Within HSE06 hybrid DFT, Ag₂PdY₃ (P3̄m1) (with the lattice vectors of Y₃PdZn₂) (remark: without LO-TO splitting) is found to have a maximum zone-center phonon frequency (no LO-TO splitting) of 161 cm-1.
Within HSE06 hybrid DFT, ZrTi₂Sr₃O₉ (P3̄m1) (remark: without LO-TO splitting) is found to have a maximum zone-center phonon frequency (no LO-TO splitting) of 865 cm-1.
SnCd₂SiN₄ (I4̄) was studied in r2SCAN meta-GGA (remark: without LO-TO splitting), where its maximum zone-center phonon frequency (no LO-TO splitting) equals 811 cm-1.
Within rVV10, HfTi2Te6 (P-31m) (remark: without LO-TO splitting) is found to have a maximum zone-center phonon frequency (no LO-TO splitting) of 231 cm-1.
Within DFT-LDA, chalcopyrite magnesium silicon arsenide (+1.5% isotropic strain within the (001) plane) (remark: without LO-TO splitting) is found to have a maximum zone-center phonon frequency (no LO-TO splitting) of 393 cm-1.
LiCsGeF₆ (P312) (-3% isotropic strain within the (0001) plane) was studied in HSE06 hybrid DFT (remark: without LO-TO splitting), where its maximum zone-center phonon frequency (no LO-TO splitting) equals 621 cm-1.
As measured, unstrained KTaO3 (Pm-3m) has a highest zone-centre phonon of 543 cm⁻¹ (powder, 300 K, infrared reflectivity). Within DFT (PBEsol), potassium tantalum oxide (Pm3̄m) ([001], [110] shear strain component = +2.4%) (remark: without LO-TO splitting) is found to have a maximum zone-center phonon frequency (no LO-TO splitting) of 539 cm-1.
AgCu (Pm-3m) was studied in HISS (remark: without LO-TO splitting), where its maximum zone-center phonon frequency (no LO-TO splitting) equals 181 cm-1.
Pd₃Se₂ (R32) was studied in HSEsol (remark: without LO-TO splitting), where its maximum zone-center phonon frequency (no LO-TO splitting) equals 232 cm-1.
CaSrTe₆ (P4̄) was studied in DFT (PBEsol) (remark: without LO-TO splitting), where its maximum zone-center phonon frequency (no LO-TO splitting) equals 160 cm-1.
Within DFT (PBEsol), Nb₂YK₃O₈ (P3̄m1) (remark: without LO-TO splitting) is found to have a maximum zone-center phonon frequency (no LO-TO splitting) of 887 cm-1.
In₂PtLi (Fm3̄m) was studied in DFT (PBEsol) (remark: without LO-TO splitting), where its maximum zone-center phonon frequency (no LO-TO splitting) equals 306 cm-1.
SiH₃I (Pmn2₁) (at 4.5 GPa) was studied in DFT-LDA (remark: without LO-TO splitting), where its maximum zone-center phonon frequency (no LO-TO splitting) equals 2185 cm-1.
Ga3AlBi3As (Pm) was studied in DFT (PBEsol) (remark: without LO-TO splitting), where its maximum zone-center phonon frequency (no LO-TO splitting) equals 311 cm-1.
Within HSE06 hybrid DFT, SrPdCuGe2 (I-4m2) (at 4 GPa) (remark: without LO-TO splitting) is found to have a maximum zone-center phonon frequency (no LO-TO splitting) of 217 cm-1.
Within DFT (PBEsol), MgCdTe2 (P-4m2) (+1.5% biaxial strain in the (001) plane) (remark: without LO-TO splitting) is found to have a maximum zone-center phonon frequency (no LO-TO splitting) of 248 cm-1.
Pt₄MoHf (Pmmm) was studied in PET-MAD-S 1.6 (machine-learned potential) (remark: without LO-TO splitting), where its maximum zone-center phonon frequency (no LO-TO splitting) equals 185 cm-1.
Within DFT (PBEsol), InPd₂Au₃ (P6̄m2) (remark: without LO-TO splitting) is found to have a maximum zone-center phonon frequency (no LO-TO splitting) of 215 cm-1.
Within DFT (PBEsol), Al₃InAs₂Sb₂ (R3m) (remark: without LO-TO splitting) is found to have a maximum zone-center phonon frequency (no LO-TO splitting) of 355 cm-1.
PtCuF₆ (R3̄) (uniaxial strain ε = +1% along [0001]) was studied in r2SCAN meta-GGA (remark: without LO-TO splitting), where its maximum zone-center phonon frequency (no LO-TO splitting) equals 571 cm-1.
Within r2SCAN meta-GGA, BiCdMgLi₂Sb (Pmm2) ([001], [100] shear strain component = +3.6%) (remark: without LO-TO splitting) is found to have a maximum zone-center phonon frequency (no LO-TO splitting) of 313 cm-1.
AlTaSi (Fdd2) was studied in HSE06 hybrid DFT (remark: without LO-TO splitting), where its maximum zone-center phonon frequency (no LO-TO splitting) equals 420 cm-1.
AlPSiS (P3m1) was studied in PET-OMat-S+D3(BJ) (machine-learned potential) (remark: without LO-TO splitting), where its maximum zone-center phonon frequency (no LO-TO splitting) equals 530 cm-1.
Within DFT-LDA, Sr4Ag (Pm-3m) (remark: without LO-TO splitting) is found to have a maximum zone-center phonon frequency (no LO-TO splitting) of 155 cm-1.
Al6AsPS4 (C2/m) (on the lattice of Sc6AsPS4) was studied in r2SCAN meta-GGA (remark: without LO-TO splitting), where its maximum zone-center phonon frequency (no LO-TO splitting) equals 338 cm-1.
Within HSE06 hybrid DFT, BiCaO₂I (I4mm) (remark: without LO-TO splitting) is found to have a maximum zone-center phonon frequency (no LO-TO splitting) of 449 cm-1.
Within PET-OMat-S (machine-learned potential), CuNiIrBa (R3m) (biaxially strained by +1.6% in the (0001) plane, cell otherwise fixed) (remark: without LO-TO splitting) is found to have a maximum zone-center phonon frequency (no LO-TO splitting) of 211 cm-1.
Within DFT (PBEsol), LaCuNiGe2 (I-4m2) (remark: without LO-TO splitting) is found to have a maximum zone-center phonon frequency (no LO-TO splitting) of 238 cm-1.
AuCoBa₂N (P4/mmm) (at 3 GPa) was studied in HSE06 hybrid DFT (remark: without LO-TO splitting), where its maximum zone-center phonon frequency (no LO-TO splitting) equals 806 cm-1.
Within HSE06 hybrid DFT, InNaK₂F₆ (I4/m) (with the lattice vectors of Rb₂NaInF₆) (remark: without LO-TO splitting) is found to have a maximum zone-center phonon frequency (no LO-TO splitting) of 490 cm-1.
Within MACE-MPA-0 (machine-learned potential), AgReF₆ (R3̄) (remark: without LO-TO splitting) is found to have a maximum zone-center phonon frequency (no LO-TO splitting) of 605 cm-1.
Within PET-OMat-S (machine-learned potential), HgCd₂MgO₄ (R3m) (remark: without LO-TO splitting) is found to have a maximum zone-center phonon frequency (no LO-TO splitting) of 551 cm-1.